Computed values

Task: estimate the r2SCAN's bands with HSE06's correction to the gap (with spin-orbit coupling) result for BaGe2 (Pnma) (temperature: 300, doping: 20).
Answer: calculated band gap with SOC (negative for band overlap) 1.03 eV

Q: What does r2SCAN+rVV10 give for Sr6ZrO8 (Fm-3m)?
A: The G-modulus is 60 GPa and the E is 149 GPa.

Q: What does HSE06 give for AlGeS (R-3m)?
A: The calculated VBM–CBM gap is 0.95 eV.

Q: What does r2SCAN give for CuCrS₂ (copper chromium sulfide) (R3m, rhombohedral)?
A: The incompressibility is 101 GPa.

Task: estimate the r2SCAN0 result for yavapaiite-type BaGe(PO4)2 (C2/m).
Answer: mean atomic volume 12.9 Å³/atom
In experiments on it, the volume is 12.95 Å³/atom (293 K, diffraction).

Task: estimate the r2SCAN result for AgMo₆S₈ (silver molybdenum sulfide) (R3̄, rhombohedral).
Answer: mass density 5.69 g/cm³, energy relative to the most stable decomposition products 31 meV per atom, E_coh per atom 4.77 eV per atom and N(E_F) 0.53 per eV per atom

Q: What does r2SCAN give for zircon (ZrSiO₄)?
A: The mass density is 4.63 g/cm³, the energy relative to the most stable decomposition products is -41 meV per atom and the E_coh per atom is 7.02 eV per atom.
As measured, it has a density of 4.7 g/cm³ (zircon, mineral).

Q: What does r2SCAN give for HgSbP (I212121)?
A: The mean atomic volume is 27.0 Å³/atom.

Q: What does r2SCAN give for the Sc-Ni-Al compound Sc₃Ni₂Al₃ (P6̄2m, hexagonal)?
A: The mean atomic volume is 17.0 Å³/atom.

Q: What does r2SCAN give for the (10-10) surface of Mn4Co3 (R-3)?
A: The work function Φ is 4.21 eV.

Q: What does r2SCAN+rVV10 give for AgAl₃As₂Te₂ (P4̄m2, tetragonal)?
A: The mean atomic volume is 26.3 Å³/atom.

Task: estimate the r2SCAN+U result for Sr₂FeAlO₆ (strontium iron aluminum oxide) (Fm3̄m, cubic).
Answer: mass density 5.44 g/cm³, energy relative to the most stable decomposition products 59 meV per atom and N(E_F) 0.07 per eV per atom

Q: What does r2SCAN give for AlTiN2 (P4/mmm)?
A: The formation energy from the elements is -1.52 eV per atom.

Q: What does diffusion Monte Carlo on cohesion (with LDA's fixed nodes, against r2SCAN) give for BaAl₄Se₇ (barium aluminum selenide) (Pc, monoclinic)?
A: The diffusion Monte Carlo correction to the cohesive energy is 0.02 eV per atom.

Task: estimate the r2SCAN result for Hf4CN3 (R-3m).
Answer: formation energy from the elements -1.72 eV per atom

Task: estimate the r2SCAN+U+rVV10 result for beta-Ni(OH)₂.
Answer: mass density 4.07 g/cm³ and energy relative to the most stable decomposition products -15 meV per atom
When it is measured, the density is 3.946 g/cm³ (β).